Simulation summary

As measured, GaN (P63mc) at ambient pressure has a volume of 11.52 Å³/atom (diffraction). According to DFT (PBEsol), cubic gallium(III) nitride (P = 4 GPa) has a cell volume per atom of 11 Å³/atom.
At the r2SCAN meta-GGA level, K2AgSbBr6 in Fm-3m shows a formation energy per atom of -1.2 eV per atom.
According to PET-MAD-S 1.6 (machine-learned potential), ZrSi7C8 in P3m1 has a cell volume per atom of 11 Å³/atom.
According to r²SCAN+D3(BJ), MgSnO2 in Imma (-2.4% uniaxial strain along [010]) has a longest Mg–neighbour distance in the first coordination sphere of 1.974 Å and a strain averaged over the two transverse directions of 0.971 %.
At the SevenNet-l3i5 (machine-learned potential) level, monoclinic NiCuAl5 in Cm, no. 8 shows a formation energy per atom of -0.3 eV per atom.
At the DFT (PBE) level, tetragonal Rb2Ge2H5Br in P4/mmm, no. 123 shows a volumetric mass density of 3.498 g/cm^3, an average nearest-neighbour interatomic distance of 2.351 Å, a lattice parameter along the a axis of 4.399 Å, a cell length c of 9.842 Å and a Ge-site bond length averaged over the 5 nearest neighbours of 2.137 Å.
According to DFT (PBE), trigonal Cd4Hg2SSe5 in P3m1, no. 156 (under uniaxial strain of +1% in the [0001] direction) has a cell volume per atom of 30 Å³/atom.
At the DFT (PBEsol) level, tetragonal CsKMgSe2 in P-4m2, no. 115 shows a min. optical phonon freq. at Γ (imag. as negative) of 53.78 cm^-1, a mean electronic dielectric constant ε∞ of 4.572 and a long-wavelength refractive index n∞ averaged over polarisation directions of 2.138.
At the PET-OMat-S (machine-learned potential) level, TiNb4CN4 in C2/m shows a bulk modulus of 265 GPa.
According to PBE+D3(BJ), hexagonal Mo2Se3Te in P-6m2, no. 187 (ordered P3m1 structure with 15% unlike-atom pairs) has a cell volume per atom of 21 Å³/atom.
According to SevenNet-0 (machine-learned potential), Sb2Ga2PAs3 in Cm (remark: without LO-TO splitting) has a highest phonon wavenumber at q = 0 (without LO–TO splitting) of 331 cm^-1.
According to SevenNet-l3i5 (machine-learned potential), Pd2NiPtGe4 in Pm (+3% biaxial strain in the (100) plane) has a cell volume per atom of 16 Å³/atom.
According to PW91, tetragonal Pb2ZrHfO6 in I4mm, no. 107 has a calculated E_gap of 2.2 eV.
According to r2SCAN meta-GGA, trigonal Al3PAsSb in P3m1, no. 156 has a cell volume per atom of 24 Å³/atom.
At the WC level, cubic CaRh2 in Fd-3m, no. 227 (P = 5 GPa) shows a cell volume per atom of 17 Å³/atom.
At the DFT (PBEsol) level, rhombohedral Ni4AuCuSn2 in R-3m, no. 166 shows a density of electronic states g(E) within roughly 0.2 eV on either side of the Fermi level of 0.506 states/eV per atom.
According to rVV10, BaNi2PAs in P4mm (spins ferromagnetic) has a largest atomic spin magnetic moment of 0.238 μB.
According to GFN1-xTB (tight binding), monoclinic Al8P5As3 in Pm, no. 6 has a Hill shear modulus of 34.24 GPa and a modulus of elasticity (Hill average) of 88.13 GPa.
According to PET-OMAD-S+D3(BJ) (machine-learned potential), InGaSb2 in P3m1 has a formation energy per atom of 0.0 eV per atom.
At the DFT (PBEsol) level, monoclinic AgInCuSn in Pm, no. 6 (P = 4.5 GPa) shows a density of electronic states g(E) within roughly 0.2 eV on either side of the Fermi level of 0.332 states/eV per atom.
According to DFT (PBE), tetragonal Cs2ZrF4Br2 in P4/mmm, no. 123 (under uniaxial strain of +1% in the [001] direction) has a strain energy of 0.107 meV per atom and a uniaxial stress σ (positive in tension) of 0.138 GPa.
At the DFT (PBE) level, monoclinic Mg4SSeTe2 in Pm, no. 6 (P = 1.5 GPa) shows a calculated lowest direct band-gap energy E_dir of 2.008 eV.
In experiments on MgGeN2 (wurtzite-derived orthorhombic, Pna21), a = 5.494, b = 6.611, c = 5.166 Å (powder, on the paper's own axes). In experiments on unstrained MgGeN2 (Pna21), the density is 4.41 g/cm³ (X-ray density, X-ray powder diffraction). At the DFT (PBEsol) level, wurtzite-derived magnesium germanium nitride (under biaxial strain of +2% in the (001) plane) shows a lattice parameter along the a axis of 5.609 Å, a unit-cell edge length b of 6.752 Å, a cell length c of 5.106 Å, a volumetric mass density of 4.292 g/cm^3, an average nearest-neighbour interatomic distance of 1.930 Å and a d_min(N–first shell) of 1.863 Å.
According to PET-MAD-S 1.6 (machine-learned potential), In2Ga2P3As in Pmm2 has a cell volume per atom of 24 Å³/atom.
At the DFT-LDA level, monoclinic HfTiI8 in P2, no. 3 (remark: doubtful) shows an effective mass of electrons of 2.09 m_e.
In the lab, SrSnO3 (Pnma) shows a band gap of 3.9 eV (powder, 295 K, UV-Vis-NIR reflectance). At the HSE06@PBE level, cubic strontium tin oxide shows a calculated E_gap of 3.1 eV.
According to PBE0@PBE, tetragonal CdZnTe2 in P-4m2, no. 115 (under biaxial strain of +2.4% in the (110) plane) has a calculated lowest direct band-gap energy E_dir of 2.199 eV.
According to DFT-LDA, monoclinic FeCoNi2 in Cm, no. 8 (under biaxial strain of +2% in the (001) plane) has a mean in-plane stress (negative in compression) of 6.870 GPa.
At the PBE+D3(BJ) level, CsCl-type caesium hydride (shear strain of +2.25% between the [110] and [001] directions) shows a harmonic mean of the directional hole effective masses of 0.508 m_e.
In the lab, Co (Fm-3m) shows a volume of 11.17 Å³/atom (diffraction). According to DFT (PBE), body-centered cubic cobalt metal has a cell volume per atom of 11 Å³/atom.
According to PET-OMat-S (machine-learned potential), trigonal HfZrVN3 in P3m1, no. 156 has a min. optical phonon freq. at Γ (imag. as negative) of 115.1 cm^-1.
According to DFT (PBEsol), hcp elemental tin in P63/mmc, no. 194 has a min. optical phonon freq. at Γ (imag. as negative) of 35.59 cm^-1.